{"compound": "monoclinic ScGaYAlN₄", "space_group": "Pm", "method": "DFT (PBEsol)", "remark": "doubtful", "mh* (harmonic average over directions) [m_e]": 1.237}
{"compound": "orthorhombic In₂Ga₂SbP₃", "space_group": "Cmm2", "method": "r2SCAN meta-GGA", "mh* (harmonic average over directions) [m_e]": 0.122, "G_VRH [GPa]": 37.71, "polycrystalline Young's modulus (Hill) [GPa]": 95.31, "maximum phonon frequency at Γ (simulation cell) [cm^-1]": 325.9, "energy of mixing ΔE_mix (reference states: In₄SbP₃ and Ga₄SbP₃, both in space group P4̄3m) [meV atom⁻¹]": 24.47, "νH": 0.264}
{"compound": "Mg2SiGeO6", "space_group": "R3", "method": "r2SCAN+rVV10", "remark": "doubtful", "mh* (harmonic average over directions) [m_e]": 2.277}
{"compound": "orthorhombic Rb₂Sn₂Cl₅Br", "space_group": "Cmmm", "method": "DFT (PBE)", "mh* (harmonic average over directions) [m_e]": 0.079}
{"compound": "ZrSnHf2Si2O12", "space_group": "C2", "method": "r2SCAN meta-GGA", "remark": "doubtful", "mh* (harmonic average over directions) [m_e]": 3.284}
{"compound": "alpha-quartz SiO2", "space_group": "P3221", "method": "rSCAN", "remark": "doubtful", "mh* (harmonic average over directions) [m_e]": 3.296}
{"compound": "Nb2Se3SBr4", "space_group": "Cm", "method": "rev-vdW-DF2", "mh* (harmonic average over directions) [m_e]": 1.598}
{"compound": "calcite CaCO₃", "method": "r2SCAN+rVV10", "mh* (harmonic average over directions) [m_e]": 2.614}
{"compound": "tetragonal LiSrAl₂InP₄", "space_group": "P4̄2m", "method": "DFT (PBEsol)", "mh* (harmonic average over directions) [m_e]": 1.446}
{"compound": "monoclinic Hf₃SnZr₄S₁₆", "space_group": "C2/m", "method": "DFT-LDA", "remark": "doubtful: the gap is so narrow that the bands may be inverted", "mh* (harmonic average over directions) [m_e]": 0.589}
{"compound": "rhombohedral InAlO₃", "space_group": "R3c", "method": "RPBE", "remark": "doubtful", "mh* (harmonic average over directions) [m_e]": 2.763}
{"compound": "monoclinic AlInGa₄As₆", "space_group": "Cm", "method": "DFT (PBEsol)", "mh* (harmonic average over directions) [m_e]": 0.081, "G_VRH [GPa]": 38.94, "polycrystalline Young's modulus (Hill) [GPa]": 97.88, "maximum phonon frequency at Γ (simulation cell) [cm^-1]": 348.2, "energy of mixing ΔE_mix (reference states: InGa₂As₃ and AlGa₂As₃, both in space group Imm2) [meV atom⁻¹]": 2.541}
{"compound": "orthorhombic Cs₂AgAuI₃Cl₃", "space_group": "Fmm2", "method": "DFT (PBE)", "remark": "doubtful", "mh* (harmonic average over directions) [m_e]": 1.159}
{"compound": "SiCO4", "space_group": "C2221", "method": "DFT (PBEsol)", "mh* (harmonic average over directions) [m_e]": 1.955, "G_VRH [GPa]": 63.95, "polycrystalline Young's modulus (Hill) [GPa]": 137.5, "maximum phonon frequency at Γ (simulation cell) [cm^-1]": 1204, "energy of mixing ΔE_mix (reference states: SiO₂ and CO₂, both in space group P41212) [meV atom⁻¹]": 12.40, "νH": 0.075}
{"compound": "trigonal Cs₂LiGaH₆", "space_group": "P3̄m1", "method": "DFT (PBEsol)", "remark": "doubtful", "mh* (harmonic average over directions) [m_e]": 0.816}
{"compound": "orthorhombic Ba₂SrHfTi₂O₉", "space_group": "Cmmm", "method": "rSCAN", "remark": "doubtful", "mh* (harmonic average over directions) [m_e]": 1.251}
{"compound": "3R-WS2", "space_group": "R3m", "method": "GLLB-SC", "mh* (harmonic average over directions) [m_e]": 0.694, "lab value": "WS2 (single layer, P63/mmc): hole mass = 0.4 m_e (monolayer, film, 110 K, ARPES)"}
{"compound": "rhombohedral ScBiAl₂O₆", "space_group": "R3", "method": "DFT (PBEsol)", "mh* (harmonic average over directions) [m_e]": 1.597}
{"compound": "Sn3SiSSe7", "space_group": "P1", "method": "r2SCAN+D3(BJ)", "remark": "doubtful", "mh* (harmonic average over directions) [m_e]": 0.651}
{"compound": "InS", "space_group": "C2/m", "system": "sheet, 5 layers", "method": "PBE+D3(BJ)", "mh* (harmonic average over directions) [m_e]": 0.801}
{"compound": "rhombohedral BiSbI₆", "space_group": "R3", "method": "GLLB-SC", "remark": "doubtful", "mh* (harmonic average over directions) [m_e]": 6.579}
{"compound": "orthorhombic YInSc₄AlN₇", "space_group": "Imm2", "method": "revPBE", "mh* (harmonic average over directions) [m_e]": 0.426}
{"compound": "Na6AuCuO4", "space_group": "Cmmm", "method": "AM05", "remark": "doubtful", "mh* (harmonic average over directions) [m_e]": 6.830}
{"compound": "Ge2ZrTiO6", "space_group": "I4mm", "method": "DFT (PBEsol)", "mh* (harmonic average over directions) [m_e]": 0.637}